Calculated properties

Task: estimate the r²SCAN+U+rVV10 result for Li3MnBr6 (P2_1/c).
Answer: energy above hull 77 meV/atom and density 3.86 g/cm³

Q: What does r²SCAN+rVV10 give for CaMgSn2Se4 (P2/m)?
A: The hole mass (at 2° from the normal to the ab plane) is 0.20 m_e, the hole mass (along b) is 0.34 m_e and the hole mass (at 2° from a) is 0.35 m_e.

Q: What does r2SCAN meta-GGA give for AuIrSe4 (P2/m)?
A: The elastic constant (C11) is 83.2 GPa, the elastic constant (C12) is 42.9 GPa, the elastic constant (C13) is 13.2 GPa, the elastic constant (C22) is 175 GPa, the elastic constant (C23) is 33.6 GPa and the elastic constant (C33) is 94.3 GPa.

Task: estimate the r²SCAN+U result for PbCu2(SeO3)3 (P-1).
Answer: electrons per atom (filled shells, Se 4p) 2.1, band centre from the valence band top (filled shells, Se 4p) -4.91 eV, electrons per atom (filled shells, O 2p) 4.9 and band centre from the valence band top (filled shells, O 2p) -2.96 eV

Task: estimate the r2SCAN meta-GGA result for AuRhTeO6 (P-31c).
Answer: volume 11.9 Å³/atom

Task: estimate the r²SCAN+U result for LaPu2F11 (Ibam).
Answer: energy above hull 49 meV/atom and density 5.54 g/cm³

Q: What does r2SCAN meta-GGA give for Ca4Ag2Ge (R-3m)?
A: The permittivity at 633 nm (ε1) is -6.7 and the permittivity at 633 nm (ε2) is 17.

Q: What does r2SCAN meta-GGA give for YIr2Al3 (P6/mmm)?
A: The formation energy is -0.91 eV/atom.

Q: What does r2SCAN meta-GGA give for VRh6Pt (P4/mmm)?
A: The bulk modulus is 278 GPa.

Q: What does r²SCAN shifted to the HSE06 gap give for Fe2As3P (Pm)?
A: The refractive index at 589 nm (along b) is 4.49, the refractive index at 589 nm (at 3° from a) is 4.74 and the refractive index at 589 nm (nearly perpendicular to the ab plane) is 5.33.

Q: What does r2SCAN meta-GGA give for Li2ClF (P4/nmm)?
A: The distance to the next valence band is 0.00 eV.

Task: estimate the r2SCAN meta-GGA result for Zr3NiIrPdAl3 (P-6).
Answer: plasma frequency 2.97 eV, rms Fermi velocity 4.20 ×10⁵ m/s, resistivity times mean free path 26.4 ×10⁻¹⁶ Ω m², lowest plasma frequency 1.02 eV, highest plasma frequency 4.94 eV and resistivity times mean free path along best axis 10.0 ×10⁻¹⁶ Ω m²

Task: estimate the HSE06 hybrid DFT result for strontium nitrate (Pa-3).
Answer: calculated least direct gap 5.88 eV and calculated band gap with spin-orbit coupling 5.87 eV

Q: What does r2SCAN meta-GGA give for Ca6MgCu2 (Immm)?
A: The formation energy is -0.05 eV/atom.

Q: What does r2SCAN meta-GGA give for ordered Ag2Te0.5Se2.5 (I4/m)?
A: The mean Bader charge (Ag) is 0.42 e, the mean Bader charge (Te) is 0.76 e and the mean Bader charge (Se) is -0.49 e.

Task: estimate the r2SCAN meta-GGA result for Ca2IrPd3Ge4 (P-4m2).
Answer: mean Bader charge (Ca) 1.44 e, mean Bader charge (Ir) -0.89 e, mean Bader charge (Pd) -0.75 e and mean Bader charge (Ge) 0.07 e

Q: What does r²SCAN+rVV10 give for RbNaMg2P2 (P4mm)?
A: The electron density of states mass is 0.24 m_e, the effective density of conduction states at 300 K is 3e+18 per cm³, the distance to the next conduction band is 1.00 eV, the hole mass is 0.92 m_e, the hole density of states mass is 3.5 m_e and the effective density of valence states at 300 K is 1.7e+20 per cm³.

Task: estimate the r2SCAN meta-GGA result for MnRh5Ir2 (I4/mmm).
Answer: states at Fermi level with spin-orbit coupling 0.95 per eV per atom and cohesive energy with spin-orbit coupling 5.41 eV/atom

Q: What does r²SCAN+rVV10 give for C5H5NO3S (P2_1/c)?
A: The volume is 9.4 Å³/atom.
Experimentally, it has a volume of 10.26 Å³/atom (298 K, diffraction).

Task: estimate the r2SCAN meta-GGA result for Ti2Rh3Zn (P4/mmm).
Answer: states at the Fermi level per eV per atom of its element (Ti 3d) 0.82, states at the Fermi level per eV per atom of its element (Rh 4d) 0.45 and states at the Fermi level per eV per atom of its element (Zn 3d) 0.004

Task: estimate the r²SCAN+U result for ScCr2VO6 (R3).
Answer: hole mass (in the ab plane) 9.3 m_e and hole mass (along c) 15 m_e

Task: estimate the r2SCAN meta-GGA result for YPd2P2 (I4/mmm).
Answer: formation energy -1.02 eV/atom

Q: What does HSE06 hybrid DFT give for TlOCl (Pmmn)?
A: The calculated band gap is 1.86 eV.

Q: What does r2SCAN meta-GGA give for NbCoAl (P-62m)?
A: The magnetic moment is 0.34 μB/atom.

Task: estimate the r²SCAN shifted to the HSE06 gap result for Ga2GeSe (I-42d).
Answer: refractive index at long wavelengths 3.35, electronic permittivity 11.2, refractive index at 589 nm 4.13, birefringence at long wavelengths 0.074, birefringence at 589 nm 0.309 and onset of direct absorption at 1 per μm 1.25 eV

Q: What does r2SCAN meta-GGA give for Li2MgSnS4 (I-4)?
A: The field gradient Vzz (Mg) is -0.079 ×10²¹ V/m², the field gradient's asymmetry (Mg) is 0.00, the quadrupole coupling size (Mg) is 0.382 MHz, the highest NQR line (Mg) is 0.115 MHz, the field gradient Vzz (Sn) is -0.193 ×10²¹ V/m² and the field gradient's asymmetry (Sn) is 0.00.

Q: What does r2SCAN meta-GGA give for HfGa12 (Im-3)?
A: The interband ε2 (3 eV) is 14 and the interband ε2 (5 eV) is 4.4.

Task: estimate the r2SCAN meta-GGA result for Y3MgPd2 (P4/mmm).
Answer: interband ε2 (0.5 eV) 71, interband ε2 (0.75 eV) 31, interband ε2 (1 eV) 19, interband ε2 (1.25 eV) 16, interband ε2 (1.5 eV) 16 and interband ε2 (2 eV) 9.1

Q: What does r2SCAN meta-GGA give for MgPd6Cu (P4/mmm)?
A: The shear modulus is 43.3 GPa, the Young's modulus is 119 GPa, the Poisson ratio is 0.38, the density is 10.3 g/cm³, the hydrostatic bulk modulus is 160 GPa and the universal anisotropy index is 1.6.

Q: What does r2SCAN meta-GGA give for ordered Hf2.5Ti0.5Ru2 (P4/mmm)?
A: The nearest neighbours (Hf–Ru) is 2.80 Å and the nearest neighbours (Hf–Ti) is 2.95 Å.

Task: estimate the r2SCAN meta-GGA result for Sr3In7Ga2 (Cmmm).
Answer: field gradient Vzz (Ga) 0.79 ×10²¹ V/m², field gradient's asymmetry (Ga) 0.22, quadrupole coupling size (Ga) 3.26 MHz and highest NQR line (Ga) 1.64 MHz

Task: estimate the r2SCAN meta-GGA result for Sc6Zn5Ga (Cmmm).
Answer: absorption of a small sphere in water (400 to 700 nm) 16 μm²/μm³ and absorption of a small sphere in water (700 to 1350 nm) 5.0 μm²/μm³